compound; space group; functional; result; experimental value
monoclinic GdK₃F₆; P2₁/c, No. 14; PBE+D3; "cell parameter a 6.369 Å; cell parameter along the b axis 6.632 Å; lattice constant c 10.995 Å; ∠(a, c) 124.27 deg"; a = 6.376, b = 6.592 Å (single crystal, single-crystal X-ray diffraction, on the paper's own axes)
trigonal MgBr₂; P3̄m1, No. 164; PBE0; heat of formation -1.67 eV atom⁻¹; formation enthalpy = -524.3 kJ/mol (hexagonal, 298 K)